DFT results

[r2SCAN+rVV10] yttrium sulfide (Ia-3, cubic), no spin: atomic volume = 25 Å³/atom; vs measured: Y2S3 (P21/m): volume = 23.57 Å³/atom (293 K, diffraction)
[r2SCAN] yttrium rhodium hydride (Y2RhH2) (I4/mmm, tetragonal): ΔE_f = -0.8 eV atom⁻¹
[HSE06] lithium terbium tungsten oxide (LiTbW2O8) (C2, monoclinic) (remark: 4f levels left out): computed energy gap = 5.4 eV
[r2SCAN] tin tungstate (P21/c, monoclinic): ΔE vs. competing phases = 26 meV atom⁻¹